Computed values

SnMoSe3Te (space group P3m1), I substituting for Te, 1 in 4 by r²SCAN+rVV10 => lattice constant a 3.615 Å, lattice constant c 12.94 Å, mean distance from the doped site to its 3 nearest neighbours 2.768 Å, change in volume per atom 0.515 %
Cd2Zn4S5Se (space group Cm), neutral Cd vacancy (next to 2 S and 2 Se), 36-atom cell, from the pure elements by MACE-MPA-0 (machine-learned potential) => formation energy 2.23 eV
scheelite-type CaMoO4 (space group I41/a), (001) surface, 8.5 Å film by WC => electron affinity 4.02 eV
Ca₃CuIn₃Si₂ (10-10) (space group No. 189), film 18.7 angstroms in thickness by r²SCAN+D3(BJ) => calculated band gap 0.00 eV
BaMg₃ (110) (space group No. 225), film 16.5 angstroms in thickness by LDA (remark: doubtful: it includes the strain energy of another functional's geometry) => surface energy 0.63 J/m²
wurtsalt ZnZrN2 (space group P3m1), (11-20) surface, 6.5 Å film by r²SCAN+rVV10 => surface energy 1.78 J/m²
RbLiHgF6 (space group P312), (11-20) surface, 10.8 Å film by PET-MAD-S 1.6 (machine-learned potential) => surface energy 0.36 J/m²
TiMn₄Sn (space group No. 216), neutral point defect Ti_Mn, 24-atom supercell by PBEsol+DMFT => largest lasting moment of a d shell in the paramagnet 0.845 μB, largest instantaneous moment of a d shell 2.164 μB
Pt₂S₃Se, nanosheet by PBEsol => electron affinity 4.53 eV
Co₃GaN (space group No. 166), point defect P_N, 1 out of 7 by r²SCAN+rVV10 => density of states within about 0.4 eV of the Fermi level 0.535 states/eV per atom, spin polarisation near the Fermi level -36.04 %, net spin moment of the cell 20.01 μB, largest spin moment on one atom 1.225 μB
Ca3V2O8 (space group C2/m), Hf substituting for V, 1 in 8 by r2SCAN => calculated widest gap near the Fermi level 3.135 eV, calculated gap between filled and empty levels 0.614 eV; vs measured: undoped Ca3V2O8 (R3c): optical gap = 3.55 eV (powder, UV-vis diffuse reflectance onset)
Ca₆PdSb₂ (space group No. 189), point defect Sn_Sb, 16.7% Sn substitution by HSE06 => density of states within about 0.4 eV of the Fermi level 0.513 states/eV per atom
GaO (010) (space group No. 71), film 9.9 angstroms in thickness by PBEsol+D3 => electron affinity 3.38 eV
In₂Ga₂Al₃N₇ (space group No. 160), neutral point defect V_Al (site 1 of 3), vs. pure elements, 42 atoms/cell by r²SCAN+rVV10 => formation energy 8.83 eV
YZr₃Al₈ (space group No. 156), point defect Na_Zr (next to 12 Al, 3 Y and 1 Zr), 1 out of 9 by PET-OMat-S (machine-learned potential) => substitution energy 1.64 eV
ZnBi₂MnO₆ (space group No. 146), neutral point defect Oᵢ, 30-atom supercell by GAM => net spin moment of the cell 9 μB, largest spin moment on one atom 2.961 μB
Bi₂S₃O₁₂ (space group No. 15), point defect Sb_Bi, 1 out of 4 by mBEEF (remark: doubtful: it includes the strain energy of another functional's geometry) => substitution energy 0.60 eV
Y6P5Bi (space group C2/m) by PET-OMAD-S (machine-learned potential) => bulk modulus 82 GPa
CaNiCu₄ (space group No. 187), neutral point defect Niᵢ, 36-atom supercell by v2-sregTM => density of states within about 0.4 eV of the Fermi level 0.403 states/eV per atom
WPt (space group Amm2), neutral Pt-on-W antisite (next to 8 Pt and 4 W), 36-atom cell by HSE06 => density of states within about 0.4 eV of the Fermi level 0.489 states/eV per atom
Mn5Si3-type Y₅Si₃, point defect Pd_Y (8-fold site), 10% Pd substitution by r2SCAN => lattice constant a 8.416 Å, lattice constant c 6.181 Å, mean distance from the doped site to its 8 nearest neighbours 2.909 Å, change in volume per atom -3.757 %
YFe₂GeP (space group No. 107) by SOGGA => density of states within about 0.2 eV of the Fermi level 0.612 states/eV per atom
Ta₃W₂Mo₂ (001) (space group No. 2), film 11.9 angstroms in thickness by HSE06 => work function 4.41 eV
SrAg₉Zn₃ (space group No. 12), neutral point defect Oᵢ, vs. pure elements, 26 atoms/cell by r2SCAN => formation energy -1.98 eV
PtNi₈ (space group No. 139) by PBEsol+SOC => magnetic moment 0.59 μB per atom
NaAgGaAlO₄ (space group No. 82) by RPA@r²SCAN (remark: doubtful: it includes the strain energy of another functional's geometry) => energy of mixing from Ag2GaAlO4 and Na2GaAlO4 in the I-4 structure 11.64 meV/atom
Co₃IrIn₈ (space group No. 89) by PBEsol => volume 18.6 Å³ per atom
VWRu₂Ni₄Si₁₀ (space group No. 5) by r2SCAN => density 6.287 g/cm³, mean distance to the nearest neighbour 2.352 Å, lattice constant a 5.523 Å, lattice constant b 16.50 Å, lattice constant c 5.520 Å, β of the conventional cell 90.62 °
Hf₃Zr₂C₅ (110) (space group No. 139), film 6.9 angstroms in thickness by r2SCAN => density of states within about 0.2 eV of the Fermi level 0.149 states/eV per atom
SnWO₅ (space group No. 5), point defect In_Sn, 1 out of 4 by WC (remark: doubtful: it includes the strain energy of another functional's geometry) => substitution energy 1.86 eV
Hf₄Ta₄Ga₃Si (space group No. 3) by r2SCAN => bulk modulus 168 GPa
ZrSSe (space group No. 10), nanosheet, 4L by vdW-DF3-opt2 => electron affinity 5.60 eV